formula; symmetry; functional; result; experimental value
AlCr2VO6; R3; HSE; "highest Cr on-site moment magnitude within atom-centered spheres 2.43 μ_B; highest V on-site moment magnitude within atom-centered spheres 1.52 μ_B"; -
LaTcO4Cl; C2/m; HSE; highest Tc on-site moment magnitude within atom-centered spheres 0.42 μ_B; -
KTl2UBr6; R3; HSE; highest U on-site moment magnitude within atom-centered spheres 2.78 μ_B; -
3R-CuFeO2; -; HSE; "highest Fe on-site moment magnitude within atom-centered spheres 4.05 μ_B; highest O on-site moment magnitude within atom-centered spheres 0.26 μ_B"; ordered moment = 4.4 μB (delafosite, for Fe)
Sr2YZrO6; P21/c; HSE; highest O on-site moment magnitude within atom-centered spheres 0.25 μ_B; -
BaZnNiF7; P21/c; HSE; highest Ni on-site moment magnitude within atom-centered spheres 0.85 μ_B; -
Cu2InF6; Pnnm; HSE; highest Cu on-site moment magnitude within atom-centered spheres 0.44 μ_B; -
Ni3TeO6; R3; HSE; highest Ni on-site moment magnitude within atom-centered spheres 1.71 μ_B; ordered moment = 1.93 μB (for Ni, taken as equal on the three Ni sites, at 1.5 K, by neutron diffraction, on a powder)